First-principles data

At the r2SCAN+U level, hexagonal CuO3Y (space group P63cm) shows a volume of 12.2 Å³/atom.
At the DFT-r2SCAN level, orthorhombic NbFeSb (niobium iron antimonide) (space group Pnma) shows a volume of 17.2 Å³/atom.
At the DFT-r2SCAN level, rhombohedral HfNSc (space group R3m) shows a volume of 15.2 Å³/atom.
At the DFT-r2SCAN level, tetragonal CsIr4Pr3Ru4Si6Sn2 (space group P-4m2) shows a volume of 20.3 Å³/atom.
At the vdW-DF3-opt2 level, monoclinic ReS8TaW2 (space group Cm) shows a volume of 18.0 Å³/atom.
At the DFT-r2SCAN level, tetragonal Al8CaCsLaMg8N16Sr (space group I-4) shows a volume of 12.5 Å³/atom.
At the r2SCAN+U+rVV10 level, orthorhombic CuLuO3 (space group Pnma) shows a volume of 10.7 Å³/atom.
At the DFT-r2SCAN level, KSr15Ir8Ta8O48 (space group P1) shows a volume of 12.6 Å³/atom.
According to r2SCANh, tetragonal AgAl2CuS4 (space group I-42m) has a volume of 19.7 Å³/atom.
At the r2SCAN+D4 level, hexagonal C6GaLa (space group P6/mmm) shows a volume of 12.5 Å³/atom.
According to DFT-r2SCAN, Mo2GeC (space group P63/mmc) has a volume of 13.3 Å³/atom.
At the DFT-r2SCAN level, CdGeN2 (space group Pna21) shows a volume of 13.2 Å³/atom.
According to DFT-PBEsol, tetragonal Sr3SiO5 (tristrontium silicate) (space group P4/ncc) has a volume of 14.3 Å³/atom. Experimentally, it has a volume of 14.32 Å³/atom (diffraction).
According to DFT-r2SCAN, tetragonal Ge2Ru2Sr (space group I4/mmm) has a volume of 19.3 Å³/atom.
According to r2SCAN+rVV10, Laves phase Bi2Rb has a volume of 36.3 Å³/atom.
According to DFT-r2SCAN, orthorhombic AlIn2Mg3P3SSe2 (space group Pmn21) has a volume of 24.5 Å³/atom.
At the DFT-r2SCAN level, triclinic KO5PdRbTe (space group P-1) shows a volume of 19.5 Å³/atom.
At the DFT-r2SCAN level, cubic AlGd3O (space group Pm-3m) shows a volume of 21.9 Å³/atom.
According to DFT-r2SCAN, monoclinic MoTaW2 (space group C2/m) has a volume of 16.3 Å³/atom.
At the DFT-r2SCAN level, monoclinic C2Sc2W (space group C2/c) shows a volume of 14.0 Å³/atom.
At the r2SCAN+rVV10 level, rhombohedral LiAuF6 (lithium hexafluoroaurate) (space group R-3) shows a volume of 11.6 Å³/atom.
At the r2SCAN+rVV10 level, KGaGeSe4 (space group I-4) shows a volume of 29.6 Å³/atom.
At the r2SCAN+rVV10 level, KSe2 (space group I4/mcm) shows a volume of 30.3 Å³/atom.
According to r2SCAN+U, orthorhombic LiFeO2 (lithium iron(III) oxide) (space group Pnma) has a volume of 8.9 Å³/atom.